{"compound": "NiAl (nickel monoaluminide)", "space_group": "R-3m", "method": "r2SCAN+rVV10", "E_form [eV per atom]": -0.40, "expt.": "NiAl (Pm-3m): formation enthalpy = -118.5 kJ/mol, or -0.6141 eV/atom (298 K)"}
{"compound": "BiGeSbTe4", "system": "two-dimensional (2D) nanosheet", "method": "PBE", "unit-cell parameter a [Å]": 4.332, "⟨d_NN⟩ [Å]": 3.031, "thickness between the outermost atoms [Å]": 10.98, "mean separation ⟨d⟩ between tellurium and its 3 closest neighbors [Å]": 3.030}
{"compound": "Sc2AlGaO6 (scandium aluminum gallium oxide)", "space_group": "R3", "method": "PBEsol", "remark": "doubtful: it includes the strain energy of another functional's geometry", "E_form [eV per atom]": -3.01}
{"compound": "orthorhombic platinum monosilicide", "space_group": "Pnma", "method": "PET-OMAD-S (machine-learned potential)", "volume [Å^3/atom]": 14.9, "expt.": "volume = 14.95 Å³/atom (diffraction)"}
{"compound": "Sr3CrN3 (strontium chromium nitride)", "space_group": "P63/m", "method": "PBE", "computed VBM–CBM gap [eV]": 0.00}
{"compound": "intermetallic PdZn", "space_group": "R-3m", "method": "LDA", "volume [Å^3/atom]": 13.7, "expt.": "PdZn (P4/mmm): volume = 14.06 Å³/atom (diffraction)"}
{"compound": "InTe (indium(II) telluride)", "space_group": "R3m", "system": "two-dimensional (2D) nanosheet, 2L", "method": "PBE+D3(BJ)", "remark": "doubtful", "average electron effective mass [mₑ]": 0.12}
{"compound": "CN2NbW2", "space_group": "P3m1", "system": "titanium substituting for niobium, 1-in-4 replacement", "method": "SevenNet-l3i5 (machine-learned potential)", "ΔE_sub [eV]": -1.78}
{"compound": "InGaAl2N4 (indium gallium aluminum nitride)", "space_group": "P3m1", "system": "(11-20) slab, 4.9 Å slab", "method": "HSE06@PBE", "E_vac − E_CBM [eV]": 4.05}
{"compound": "ScNbSi2 (scandium niobium silicide)", "space_group": "Pmc21", "method": "vdW-DF-cx", "electronic DOS in a window of about ±0.4 eV centered on the Fermi energy [states/eV per atom]": 0.334}
{"compound": "HfTi3N2 (hafnium titanium nitride)", "space_group": "Amm2", "method": "r2SCAN", "unit-cell parameter a [Å]": 3.088, "unit-cell edge length b [Å]": 7.009, "unit-cell parameter c [Å]": 7.252}
{"compound": "GeSi3Ti2", "space_group": "C2", "system": "neutral silicon on the titanium site (next to 3 Ge and 7 Si), 36-atom supercell", "method": "PBE", "average nearest-neighbor outward relaxation at the defect site [Å]": 0.053, "largest displacement magnitude among host-lattice atoms [Å]": 0.113}
{"compound": "HfTa2C3", "space_group": "I4/mmm", "system": "(110) surface, 4.5 Å film", "method": "PBEsol", "surface energy [J m⁻²]": 2.06}
{"compound": "moganite (SiO2)", "space_group": "C2/c", "method": "HSE06@PBE", "computed VBM–CBM gap [eV]": 7.79, "expt.": "SiO2 (amorphous, fused silica): band gap = 9.0 eV (298 K)"}
{"compound": "wurtzite cadmium(II) oxide (10-10)", "space_group": "P63mc", "system": "12.6 Å slab", "method": "r2SCAN", "E_vac − E_CBM [eV]": 5.18}
{"compound": "Hf2O8SiTi", "space_group": "I-4m2", "method": "LDA", "maximum phonon frequency at Γ (simulation cell) [cm-1]": 983.2, "mixing energy relative to HfSiO4 and HfTiO4 in the I41/amd structure [meV/atom]": 10.02}
{"compound": "MgLa2TiO6 (magnesium lanthanum titanium oxide)", "space_group": "P21/c", "system": "(0 1 0) slab, 5.6 Å slab", "method": "PBE", "E_vac − E_CBM [eV]": 1.89}
{"compound": "intermetallic RuAl2", "space_group": "I4/mmm", "system": "neutral aluminum on the ruthenium site, Al-rich case, periodic cell with 27 atoms", "method": "PBEsol", "formation enthalpy [eV]": 0.62}
{"compound": "Ti2Pt2GeSi", "space_group": "R3m", "method": "r2SCAN", "E_form [eV per atom]": -1.02}
{"compound": "brucite (H2MgO2)", "system": "two-dimensional (2D) nanosheet, thickness 1 layer", "method": "PBE+D3", "E_vac − E_VBM [eV]": 4.59}
{"compound": "3C-carborundum (1 1 0)", "system": "d_slab = 9.2 Å, hydrogen termination", "method": "LDA", "E_vac − E_VBM [eV]": 5.26}
{"compound": "MgZnO2", "space_group": "P3m1", "system": "In substituting for Mg, under -1% of biaxial strain in the (0001) plane, 1 in 9", "method": "PBE", "computed maximum bandgap in the neighbourhood of the Fermi energy [eV]": 1.298, "computed HOMO-LUMO energy gap ΔE_HL [eV]": 0.000, "expt.": "Mg0.5Zn0.5O (alloy): band gap = 4.5 eV (film)"}
{"compound": "Sc2VN3 (scandium vanadium nitride)", "space_group": "P-3m1", "system": "(10-10) slab, 5.3 Å slab", "method": "PBE", "WF [eV]": 2.98}
{"compound": "rammelsbergite (NiAs2)", "space_group": "Pnnm", "system": "(010) surface, 8.6 Å film", "method": "LDA", "computed VBM–CBM gap [eV]": 0.00, "expt.": "bulk NiAs2 (β, rammelsbergite, marcasite type, Pnnm): band gap = 0.05 eV (ceramic, approximate thermal gap from 400-500 K data, sintered sample, resistivity versus temperature)"}
{"compound": "Br3Cl5Zr2", "space_group": "P1", "method": "PBE+D3(BJ)", "mean nearest-neighbor distance d_NN(Br) [Å]": 2.533}
{"compound": "WC-type niobium mononitride", "space_group": "P-6m2", "system": "neutral nitrogen self-interstitial, Nb-rich case, periodic cell with 36 atoms", "method": "PET-OMAD-S (machine-learned potential)", "formation enthalpy [eV]": 6.28}
{"compound": "AlAsIn2P2 (0 1 0)", "space_group": "Cm", "system": "10.3 Å slab", "method": "PBE+D3", "E_vac − E_VBM [eV]": 5.13}
{"compound": "Li", "space_group": "P-3m1", "method": "PBEsol", "electronic DOS in a window of about ±0.4 eV centered on the Fermi energy [states/eV per atom]": 0.472}
{"compound": "AlAs4Ga3In4Sb4", "space_group": "R3m", "method": "PBE", "mixing energy relative to InGaAsSb and InAlAsSb in the R3m structure [meV/atom]": 0.589}
{"compound": "SnSiO4", "space_group": "Pmn21", "system": "(100) surface, 7.4 Å film", "method": "r2SCAN", "E_vac − E_VBM [eV]": 6.72}
{"compound": "InAl2As3 (indium aluminum arsenide)", "space_group": "P3m1", "system": "neutral vacancy on the aluminum sublattice (site 2 of 2), 24-atom supercell", "method": "PBE+D3(BJ)", "remark": "doubtful: the moment doesn't fit the electron count, so bands are partly filled on this k-mesh", "total spin moment per cell [μ_B]": 0.673, "maximum atom-resolved spin moment [μ_B]": 0.137}
{"compound": "chalcopyrite lithium gallium ditelluride", "space_group": "I-42d", "system": "germanium substituting for gallium, 1-in-10 replacement", "method": "PBEsol", "ΔE_sub [eV]": 1.37}